First-principles data

Crystal, Space group, System, Method, Remark, Result, expt.
Al3PN2 (110), Cmc21, 15.1 Å slab, HSE, -, theoretical electronic band gap 3.33 eV, -
ordered HfSnSe1.5S2.5, P1, "nitrogen substitutional on sulfur (site 1 of 5), 1 of 10 replaced", PET-OMat-S (machine-learned potential), doubtful: it includes the strain energy of another functional's geometry, substitution energy E_sub 1.36 eV, -
cadmium tin phosphide (CdSnP2), P3m1, "(11-20) slab, 6.2 Å slab", PET-OMAD-S (machine-learned potential), -, surface energy per unit area 0.56 J m⁻², -
intermetallic LiMg2Ag (110), Fm-3m, 11.8 Å slab, GGA-PBEsol, doubtful: it includes the strain energy of another functional's geometry, surface energy per unit area 0.97 J m⁻², -
4H-tin disulfide, -, -, GGA-PBEsol, -, theoretical electronic band gap 0.98 eV, "band gap = 2.22 eV (4-layer polytype, optical absorption)"
CrReO4 (chromium rhenium oxide), P-43m, -, r²SCAN, -, net magnetic moment μ 0.83 Bohr magnetons per atom, -
CdMg4SeTe4, R-3m, "neutral Li interstitial, 30-atom cell, from the pure elements", LDA, doubtful: it includes the strain energy of another functional's geometry, ΔEf -1.04 eV, -
MnP-type CrP, Pnma, "(001) surface, 8.9 Å film", GGA-PBE, doubtful, D(E) averaged from about 0.2 eV below to about 0.2 eV above EF 0.749 states/eV per atom; spin polarization around the Fermi energy -5.02 %; highest spin moment of any atom 1.686 μB, -